DFT results

Compound, Symmetry, Case, experiment, Theory, Remark, Highest phonon wavenumber at q = 0 (without LO–TO splitting) [cm^-1]
GaAl₂N₃ (gallium aluminum nitride), "P3̄m1, #164", -, -, DFT (PBEsol), without LO-TO splitting, 762
Sr3AsBr3, Pm-3m, -, -, SG4, without LO-TO splitting, 150
BAlNAs, "R3m, #160", -, -, DFT (PBEsol), without LO-TO splitting, 991
L12 Pt₃Ag, -, -, -, hybrid DFT (HSE06), without LO-TO splitting, 204
MnP-type WP, Pnma, +1% biaxial strain in the (010) plane, -, hybrid DFT (HSE06), without LO-TO splitting, 427
SrCO₃, "R3m, #160", +1% uniaxial strain along [1-100], "unstrained SrCO3 (Pnma): highest zone-centre phonon 1546 cm⁻¹ (298 K, Raman spectroscopy)", DFT (r2SCAN), without LO-TO splitting, 1439
LaAg₄In intermetallic, "Cmmm, #65", -, -, PET-OMAD-S (machine-learned potential), without LO-TO splitting, 202
Zn₃NCl₂I, "Pm, #6", -, -, DFT (r2SCAN), without LO-TO splitting, 597
RbK₂Ag₃Sb₂ (rubidium potassium silver antimonide), "R3̄m, #166", -, -, DFT (PBEsol), without LO-TO splitting, 206
CaMgAu₂ intermetallic, "P4/mmm, #123", +3.6% shear strain between [100] and [001], -, DFT (r2SCAN), without LO-TO splitting, 244
MgHfAu₂ intermetallic, "Fm3̄m, #225", -, -, SOGGA, without LO-TO splitting, 251
Y₂Mn₂CoCuGe₄, "C222, #21", -, -, DFT (r2SCAN), without LO-TO splitting, 280
GaAlPSb, "P4̄m2, #115", at 1.5 GPa, -, DFT (PBEsol), without LO-TO splitting, 404
half-Heusler LiAlSn, -, -, -, DFT (PBEsol), without LO-TO splitting, 281
ordered AlAs₀.₂₅Sb₀.₇₅, "Amm2, #38", -, -, PET-MAD-S 1.6 (machine-learned potential), without LO-TO splitting, 345
PbCdSTe, "R3m, #160", -, -, DFT (r2SCAN), without LO-TO splitting, 229
Mo₂Ag₂Cu intermetallic, "I4mm, #107", +2.4% uniaxial strain along [001], -, hybrid DFT (HSE06), without LO-TO splitting, 208
CsGaPH, "P3m1, #156", -, -, DFT (r2SCAN), without LO-TO splitting, 1673
NaPS3, Immm, -, -, DFT (PBEsol), without LO-TO splitting, 646
B20 PdAl, -, -, -, HSE12s+SOC, without LO-TO splitting, 336
SrZnGa intermetallic, "Imm2, #44", -, -, DFT (PBEsol), without LO-TO splitting, 174
Sc₄TiNbIn₆ intermetallic, "I4/mmm, #139", -, -, DFT (PBEsol), without LO-TO splitting, 255
SrCaMgS₃ (strontium calcium magnesium sulfide), "C2/c, #15", -, -, DFT (r2SCAN), without LO-TO splitting, 298
NiAlH6, R-3, -, -, hybrid DFT (HSE06), without LO-TO splitting, 2018